Formula  Symmetry  Case  Functional  Result  measured
Na2CrF4  No. 14  -  r2SCAN+U  volume 12.6 Å³/atom  volume 12.92 Å³/atom (diffraction)
Tl3Bi2PuTe6  No. 12  -  r2SCAN+rVV10 shifted to the HSE06 gap  calculated onset above band gap 0.49 eV; onset of direct absorption at 10 per μm 2.04 eV; direct absorption at 589 nm 11 per μm; efficiency of an ideal solar cell 0.5 μm thick by direct absorption 20.9 %  -
SrPd4CuSn2  No. 166  119Sn Mössbauer spectrum  r²SCAN  isomer shift against CaSnO3 or SnO2 (Sn) 1.62 mm/s; quadrupole splitting (Sn) -0.73 mm/s; field gradient Vzz (Sn) 8.82 ×10²¹ V/m²; field gradient's asymmetry (Sn) 0.00  -
La4O3N2  C2/m  -  r²SCAN  field gradient Vzz (N) -1.26 ×10²¹ V/m²; field gradient's asymmetry (N) 0.96; quadrupole coupling size (N) 0.621 MHz; highest NQR line (N) 0.615 MHz  -
C4H11GaN2S2  No. 14  -  r2SCAN+rVV10 shifted to the HSE06 gap  refractive index at 589 nm (nearly perpendicular to the ab plane) 1.85; refractive index at 589 nm (along b) 1.88; refractive index at 589 nm (at 6° from a) 1.94  -
Bi6CoO8(SO4)2  No. 5  -  r2SCAN+U  mean Bader basin volume (Bi) 19.4 Å³; mean Bader basin volume (Co) 10.5 Å³; mean Bader basin volume (S) 3.5 Å³; mean Bader basin volume (O) 14.3 Å³  -
RaUO3  No. 74  -  r2SCAN+U  net magnetic moment 0.00 μB/atom  -
Li5PuO6  No. 12  -  r2SCAN+U  energy above hull 0.0 meV/atom; density 5.53 g/cm³  -
LaSb2P  No. 6  -  HSE06  calculated band gap with spin-orbit coupling 0.00 eV  -
Sr4Pt3Ag  No. 25  -  r²SCAN  colour CIELAB (L*) 71; colour CIELAB (a*) 3; colour CIELAB (b*) -2; colour CIELAB (C*) 3  -
Ca4Y3S8  No. 12  -  r²SCAN  colour CIELAB (L*) 44; colour CIELAB (a*) -2; colour CIELAB (b*) -7; colour CIELAB (C*) 7  -
Ba6SbTe2I3  No. 12  -  r2SCAN+rVV10  calculated band gap with spin-orbit coupling 0.00 eV  -
SiH2Br2  No. 43  -  r2SCAN+rVV10  mean electron effective mass 0.64 m_e  -
CrRh8Pt2  C2/m  -  r²SCAN  states at the Fermi level per eV per atom of its element (Cr 3d) 0.81; states at the Fermi level per eV per atom of its element (Rh 4d) 1.11; states at the Fermi level per eV per atom of its element (Pt 5d) 0.79  -
CaLaMnCrO6  No. 7  -  HSE06  calculated least direct gap 3.27 eV  -
LaMgIr  No. 189  -  r²SCAN  resistivity times mean free path along worst axis 29.2 ×10⁻¹⁶ Ω m²  -